Computed values

magnesium gold fluoride MgAuF5 [P-1], In on the Mg site, 1 in 4 by MS0 => net μ_spin per cell 1.004 Bohr magnetons, largest local magnetic moment (spin contribution) 0.609 Bohr magnetons
Cs2K4IBr5 [Cmmm] by HSE06 => formation energy -1.86 eV atom⁻¹
intermetallic Ta5WRu6 [Immm] by optB86b-vdW => density of states within about 0.4 eV of the Fermi energy 0.548 states/eV per atom
Ga6AsP5 [R3] by B1WC => onset of the high-absorption region (α ≥ 10/μm) 3.316 eV, optical reflectance for 589 nm light 28.13 %, index of refraction at 589 nm 3.259, extinction coefficient κ (λ = 589 nm) 0.001, index of refraction at 193 nm 2.072, extinction coefficient κ (λ = 193 nm) 3.171
indium gallium aluminum phosphide InGaAl3P5 [Cm], neutral native In interstitial, 30-atom cell, from the pure elements by PBEsol => ΔEf 3.99 eV
Ag2SbAlTe4 [I-4], Pb substituting for Ag (site 2 of 2), 1 in 10 by r2SCAN => a 6.438 angstrom, lattice parameter c 13.29 angstrom, average bond length at the dopant site (4 nearest neighbors) 3.157 angstrom, volume change per atom 1.246 %
intermetallic TiTa2NbMo4 [R-3m] by MACE-MPA-0 (machine-learned potential) (remark: without LO-TO splitting) => highest optical phonon frequency at Γ 225 1/cm
intermetallic AlRh7Ni6Ag2 [I-42m] by r2SCAN (remark: doubtful: it includes the strain energy of another functional's geometry) => energy of mixing ΔE_mix (reference states: Al4Ni3Ag and Rh4Ni3Ag, both in space group P-4m2) -88.24 meV atom⁻¹
(100) CeTeCl surface [P4/nmm], 4.4 Å film by PBEsol+D3(BJ) => magnetization M 0.33 μB per atom
PdAu3Cu2In3 [P-62m] by r2SCAN => formation energy -0.16 eV atom⁻¹
cerium copper silicide CeCu2Si2 [I4/mmm], (100)-oriented surface, 6.0 Å film by HSE06 => calculated band gap 0.00 eV [measured: bulk CeCu2Si2 (I4/mmm): band gap 0 eV (a metal, no gap)]
Sn2Ge3Si3 [Amm2], neutral H at an interstitial site, 32-atom cell, from the pure elements by PBEsol => ΔEf 1.14 eV
YGaAl6N8 [P-42m], neutral Al vacancy (site 2 of 3), 32-atom cell, from the pure elements by HSE06 (remark: doubtful: it includes the strain energy of another functional's geometry) => ΔEf 8.62 eV
intermetallic Fe3Sn7 [Im-3m] by r²SCAN+SOC => calculated energy gap between occupied and unoccupied states 0.000 eV
HgZnS2, (110) film, about 8 Å thick (on the ordered crystal's own axes), with Se for the outermost S by HSE06 => EA 3.89 eV
chromium tantalum carbide CrTaC2 [R-3m], Mn on the Cr site, 14.3% Mn by r2SCAN => density of states within about 0.4 eV of the Fermi energy 0.334 states/eV per atom, spin polarisation in the vicinity of the Fermi level 22.49 %, net μ_spin per cell 15.85 Bohr magnetons, largest local magnetic moment (spin contribution) 2.718 Bohr magnetons
Ba2UMnO6 [Fm-3m] by PBEsol+SOC (remark: doubtful) => calculated band gap 0.00 eV
intermetallic Sr6ZnIn [C2/m], neutral vacancy on the Sr sublattice (12-fold site), 32-atom cell by r2SCAN => average outward relaxation of the first-neighbor shell around the defect -0.078 angstrom, greatest distance moved by any host atom 0.329 angstrom
(001) intermetallic Sc8Ta surface [I4/mmm], 4.5 Å film by r2SCAN => nearest-neighbor distance averaged over all atoms 2.916 angstrom, distance between the top and bottom atomic planes of the slab 2.283 angstrom, smallest interatomic separation 2.832 angstrom
barium zinc oxide Ba2ZnO3 [C2/c], Au on the Zn site, 1 in 4 by r²SCAN+rVV10 => net μ_spin per cell 1 Bohr magnetons, largest local magnetic moment (spin contribution) 0.364 Bohr magnetons
(11-20) intermetallic Co2Pd2Ni surface [R3m], 7.8 Å film by r2SCAN => magnetization M 1.03 μB per atom
BeP2 (beryllium diphosphide) [P41212], (001)-oriented surface, 4.2 Å film by HSE06 => calculated band gap 2.13 eV
ZrSe2I2 [C2/m] by SCAN+rVV10 (remark: doubtful: it includes the strain energy of another functional's geometry) => formation energy -1.15 eV atom⁻¹
FeAl [Pm-3m], Nb substituting for Al, 1 in 16 by PBEsol+DMFT => maximum PM-phase persistent d-shell moment 0.659 Bohr magnetons, largest instantaneous d-shell moment m_inst 1.748 Bohr magnetons